1. monoclinic Ba₃SrZn₂Bi₂Sb₂ (No. 6): DFT (r2SCAN) d_avg (Bi site to first-shell neighbours) 2.691 Å
2. tetragonal CuGaBr₄ (No. 82): RPA@r2SCAN formation energy -0.9 eV per atom
3. monoclinic SiSn (No. 8): r2SCAN+SOC near-Fermi-level density of states (DOS, window half-width ≈ 0.2 eV) 0.031 states/eV per atom
4. rhombohedral PbSnTe₂ (No. 160), +2.4% uniaxial strain along [1-100]: optB88-vdW atomic volume 35 Å³ per atom
5. zircon ScVO₄: optB88-vdW lowest zone-centre optic mode frequency (negative when imaginary) 79.52 cm⁻¹
6. monoclinic Hf₅InPt₄ (No. 12): HSEsol near-Fermi-level density of states (DOS, window half-width ≈ 0.4 eV) 0.496 states/eV per atom, enthalpy of mixing ΔH_mix from the P3̄m1 end members Hf₃Pt₂ and In₃Pt₂ -92.22 meV atom⁻¹
7. trigonal K₂ThI₆ (No. 162): PET-OMat-S+D3(BJ) (machine-learned potential) compression modulus 8 GPa
8. orthorhombic Y₂Cu₂Sn (No. 65): hybrid DFT (HSE06) lowest zone-centre optic mode frequency (negative when imaginary) 81.69 cm⁻¹
9. tetragonal MgPt₂Al (No. 123): DFT (PBEsol) stiffness matrix element C13 129.1 GPa, stiffness matrix element C33 219.2 GPa, stiffness matrix element C44 81.24 GPa, isotropically averaged Drude plasma energy 6.382 eV, basal-plane Drude plasma energy ħω_p 5.952 eV, ω_p ∥ c 7.166 eV
10. tetragonal Sc₄HfTiIn₆ (No. 139), +2.25% biaxial strain in the (001) plane: DFT (r2SCAN) (remark: doubtful: two programs disagree under PBEsol) total magnetic moment per atom 0.3 Bohr magnetons per atom
11. cubic CdSe (No. 225), +1.2% biaxial strain in the (110) plane: hybrid DFT (HSE06) atomic volume 23 Å³ per atom; vs observed: unstrained CdSe (P63mc): volume = 28.05 Å³/atom (diffraction)
12. rock salt TiC (No. 225), +0.75% uniaxial strain along [001]: DFT (r2SCAN) mass per unit volume 4.885 g cm⁻³, mean NN distance 2.161 Å, shortest C nearest-neighbour distance 2.161 Å, longest C–neighbour distance in the first coordination sphere 2.180 Å, average lateral strain -0.152 %; vs observed: unstrained TiC (face-centred cubic, Fm-3m): density = 4.93 g/cm³ (298 K)
13. hexagonal Hf₄GaAlN₂ (No. 187): PET-MAD-S 1.6 (machine-learned potential) (remark: without LO-TO splitting) top zone-centre optical mode 535 cm⁻¹
14. tetragonal ScNb₂Al (No. 123): DFT (PBEsol) (remark: doubtful) ⟨v_F⟩ 2.655 10⁵ m/s
15. cubic Ba₃InO (No. 221): DFT (r2SCAN) atomic volume 33 Å³ per atom
16. rhombohedral HfSiCSn (No. 160), on the lattice of GeSiCSn: DFT (r2SCAN) theoretical electronic band gap 0.0 eV
17. tetragonal TiPd₄ (No. 87): DFT (PBEsol) formation energy -0.5 eV per atom
18. rhombohedral La₂CoSn (No. 160), +1.6% biaxial strain in the (11-20) plane: DFT (r2SCAN) (remark: without LO-TO splitting) top zone-centre optical mode 182 cm⁻¹
19. tetragonal InGaN₂ (No. 122), +1% biaxial strain in the (001) plane: DFT (r2SCAN) atomic volume 13 Å³ per atom
20. tetragonal AgCuTl₂S₄ (No. 121): DFT (r2SCAN) lowest zone-centre optic mode frequency (negative when imaginary) 40.92 cm⁻¹
21. MnPtNi4 (Cmmm): HSE12s near-Fermi-level density of states (DOS, window half-width ≈ 0.2 eV) 0.235 states/eV per atom, spin polarisation of the electronic states near the Fermi level -27.38 %, largest on-site spin moment 4.459 μB
22. rhombohedral Lu₆TeO₁₂ (No. 148): SevenNet-l3i5 (machine-learned potential) formation energy -3.2 eV per atom
23. tetragonal Nb₂Si (No. 140): LDA (VWN) near-Fermi-level density of states (DOS, window half-width ≈ 0.2 eV) 0.702 states/eV per atom
24. BiAsOS2 (Ima2): vdW-DF3-opt1 theoretical direct gap E_g,dir 1.034 eV
25. orthorhombic WAlO₄ (No. 65), +3.6% biaxial strain in the (010) plane: MACE-MPA-0 (machine-learned potential) (remark: doubtful: it relaxed to a cell whose proportions differ from the given one's by over 8%) ΔE vs. the undeformed cell 31.65 meV atom⁻¹, direction-averaged in-plane stress σ_ip (positive for tension) 12.72 GPa
26. monoclinic SnPtS₂Se₂ (No. 12): PET-MAD-S 1.6+D3(BJ) (machine-learned potential) lowest zone-centre optic mode frequency (negative when imaginary) 86.97 cm⁻¹
27. monoclinic Ba₃SrPt₂I₂ (No. 6): OFR2 near-Fermi-level density of states (DOS, window half-width ≈ 0.4 eV) 0.476 states/eV per atom
28. BeZnPbSiAs4 (I-4), on the lattice of BeZnGeSiAs4: DFT (r2SCAN) theoretical electronic band gap 0.0 eV
29. rhombohedral TlSbF₆ (No. 166): MN15-L theoretical direct gap E_g,dir 4.911 eV
30. B4P3Sb (Amm2), +1.5% uniaxial strain along [001], other dimensions held: DFT (r2SCAN) ΔE vs. the undeformed cell 2.686 meV atom⁻¹, axial stress under uniaxial loading (tensile positive) 4.488 GPa
31. trigonal Sc₃In₂GaN₆ (No. 156): DFT (PBEsol) (remark: doubtful) ⟨ε_∞⟩ 6.887, orientationally averaged refractive index in the long-wavelength limit 2.624
32. orthorhombic Sc₂HfTe₄ (No. 65), +2% biaxial strain in the (001) plane: rev-vdW-DF2 (remark: without LO-TO splitting) top zone-centre optical mode 211 cm⁻¹